Simulation summary

kesterite MgCu<sub>2</sub>SnS<sub>4</sub> by GLLB-SC -> harmonic average of the effective mass of holes over crystal directions 0.447 mₑ
GeSiN<sub>2</sub>O [Cc, No. 9] by PBE -> effective mass of electrons 0.44 mₑ
beta-tridymite silicon dioxide [P6<sub>3</sub>/mmc, No. 194], -3% uniaxial strain along [1-100] by LDA -> V/N 16.7 Å³/atom; vs observed: unstrained SiO2 (P63/mmc): volume 15.23 Å³/atom (diffraction)
tellurium-I, +2.4% uniaxial strain along [0001] by PBE+D3(BJ) (remark: without LO-TO splitting) -> highest-frequency Γ mode without LO–TO splitting 124 cm-1; vs observed: unstrained Te (P3221): highest zone-centre phonon 141 cm⁻¹ (Raman at room temperature)
Tl<sub>2</sub>SrPbI<sub>6</sub> [C2/m, No. 12], -1.5% biaxial strain in the (001) plane by r²SCAN -> calculated band-gap energy 2.82 eV
AuCu I by PBE -> cell parameter a 2.876 Å, unit-cell parameter c 3.628 Å, D<sub>calc</sub> 14.42 g/cm3, avg. NN distance r<sub>NN</sub> 2.725 Å, shortest center-to-vertex distance in the Au coordination polyhedron 2.725 Å, longest Au bond length in the first coordination shell 2.876 Å; vs observed: a = 2.8, c = 3.67 Å (X-ray diffraction); AuCu (tetra-auricupride, P4/mmm): density 15.03 g/cm³
ScBa<sub>2</sub>NbO<sub>6</sub> [P4/mmm, No. 123] by PBEsol -> lowest optical-branch frequency at the BZ center (negative for an imaginary mode) -175.6 cm-1
NaTi2CP [P4mm] by MACE-MPA-0 (machine-learned potential) -> E<sub>form</sub> -0.41 eV atom⁻¹
Mo<sub>2</sub>S<sub>2</sub>SeTe [P3m1, No. 156] by PBE -> average DOS within approximately ±0.4 eV of the Fermi level 0.078 states/eV per atom
Pb<sub>2</sub>HfSnO<sub>6</sub> [I4mm, No. 107], at 4 GPa by AM05 -> harmonic average of the effective mass of holes over crystal directions 0.605 mₑ
cubic K3Bi [Fm-3m] by B3LYP -> calculated direct gap E<sub>g</sub>,dir 1.184 eV
HfZr<sub>2</sub>TaSi<sub>4</sub> [Pmm2, No. 25] by PBE (remark: doubtful: it includes the strain energy of another functional's geometry) -> E<sub>form</sub> -0.44 eV atom⁻¹